Calculated properties

Crystal; Symmetry; System; Theory; Atomic volume [Å3/atom]; experiment
stillwellite-type PbBPO5; -; -; PET-OMat-S (machine-learned potential); 12; volume 11.55 Å³/atom (diffraction)
CF5NS2; P-1; +2% biaxial strain in the (100) plane; rev-vdW-DF2; 16; unstrained CF5NS2 (P-1): volume 15.72 Å³/atom (diffraction)
AsTe; Fm-3m, #225; -; DFT-PBEsol; 25; -
ZnSnSCl2; Cmcm, #63; -1.6% uniaxial strain along [001]; r²SCAN+rVV10; 22; -
CoCuO4; I41md, #109; -; DFT-PBEsol; 9; -
C6H18Si2Po; C2/c; -; PET-MAD-S 1.6+D3(BJ) (machine-learned potential); 11; -
C2H6Cd; P21/c, #14; -; HSE06+D3; 11; volume 11.16 Å³/atom (150 K, diffraction)
Mg2Cd2S2TeSe; P4/mmm, #123; -; DFT-HSE06; 22; -
Ti3Ni3Ge2Si; Imm2, #44; -; DFT-r2SCAN; 15; -
Si; Cmcm; -; DFT (LDA); 15; Si (Fd-3m): volume 20.02 Å³/atom (298 K, diffraction)
ZnO; P3m1, #156; +2.4% biaxial strain in the (0001) plane; DFT-PBEsol; 12; unstrained ZnO (P63mc): volume 11.80 Å³/atom (diffraction)
ScVMo4; C2/m; -; PET-OMat-S (machine-learned potential); 16; -
Co3Al; P4/mmm; -; DFT (LDA); 11; -
TiSi; Cmmm, #65; +1.5% uniaxial strain along [001]; DFT-PBEsol; 14; -
Zn2MoO5; C2, #5; -; CHGNet 0.3.0 (machine-learned potential); 13; -
Fe2PtNi9; Cmmm; -1.5% uniaxial strain along [001]; EAM (force field); 11; -
LiAgAl2Sn2Se8; Imm2, #44; -; DFT-r2SCAN; 24; -
MnCoZn2; I4/mmm, #139; -; PET-OMat-S (machine-learned potential); 13; -
BiInTe3; R3m, #160; -; DFT (LDA); 32; -
Ba2GdSbO6; Fm-3m, #225; -; MACE-MPA-0 (machine-learned potential); 16; -
Fe3Pd5; Cmmm; no spin; DFT-PBEsol; 13; -
RbScGaF7; Amm2, #38; +2.4% uniaxial strain along [001]; DFT-PBEsol; 14; -
ZrCo5NiGe6; Cmm2; +1% biaxial strain in the (010) plane; DFT-PBEsol; 13; -
CoPd3Ni4; I4/mmm, #139; -; EAM (force field); 13; -
V2GaC; P63/mmc; +1% biaxial strain in the (0001) plane; DFT-r2SCAN; 12; -
CsLaCdS3; Cmcm; -; DFT-r2SCAN; 31; -
IrPtNiSi3; Pmm2, #25; -; PET-OMat-S (machine-learned potential); 14; -
Na3Al3Ga2N6; P-6, #174; -; DFT-r2SCAN; 12; -
Mg3GaSn4; Pmmm; -0.5% biaxial strain in the (001) plane; DFT-r2SCAN; 23; -
NaScTe2; P63/mmc, #194; -; DFT (LDA); 27; -
Sc2TaNbO8; Pnc2, #30; at 8 GPa; MACE-MPA-0 (machine-learned potential); 11; -
Ba6MgPbO2; Fm-3m, #225; -1% biaxial strain in the (001) plane; DFT-r2SCAN; 34; -